tetragonal MoCrO6 in P4/n, #85; SevenNet-l3i5 (machine-learned potential) (remark: doubtful: it relaxed to a cell whose proportions differ from the given one's by over 8%); highest Γ-point phonon frequency of the simulation cell: 1045 cm^-1
AgInCuSn in Pm, at 1 GPa; DFT-PBE; distance from Sn to its farthest first-shell neighbor: 3.311 Å; volume strain εV: -1.667 %
pyrite-type palladium diarsenide; DFT-PBE; volume: 19 Å3/atom; vs measured: volume = 17.87 Å³/atom (diffraction)
ScSn2BiO6 in Imm2, at 4 GPa; DFT-PBE; volume: 15 Å3/atom